cubic perovskite FeO₃Sr in Pm3̄m, no. 221, germanium-on-iron substitution, with 12.5% germanium; HSE06 hybrid DFT; density of states within about 0.4 eV of the Fermi level: 0.091 states/eV per atom; spin polarisation near the Fermi level: 77.42 %; net spin moment of the cell: 28 μB; largest spin moment on one atom: 3.854 μB
Al₁₃Cr₄Si₄ in I4̄m2, no. 119, nickel-on-silicon substitution, 1-in-8 replacement; DFT (PBEsol); density of states within about 0.4 eV of the Fermi level: 0.398 states/eV per atom; net spin moment of the cell: 0.000 μB; largest spin moment on one atom: 0.000 μB
CuHfPd in P4/mmm, no. 123; DFT (PBEsol); density of states within about 0.4 eV of the Fermi level: 0.458 states/eV per atom; shear modulus (Hill average): 59.31 GPa; Young's modulus (Hill average): 159.3 GPa; elastic constant C11: 199.1 GPa; elastic constant C12: 162.6 GPa; elastic constant C13: 124.4 GPa
rocksalt CrN; DFT-LDA (remark: not the ground state); density of states within about 0.4 eV of the Fermi level: 1.096 states/eV per atom; spin polarisation near the Fermi level: 48.22 %; largest spin moment on one atom: 2.010 μB [experiment: ordered moment 2.4 μB (for Cr, in the orthorhombic phase below the Néel point, by neutron diffraction)]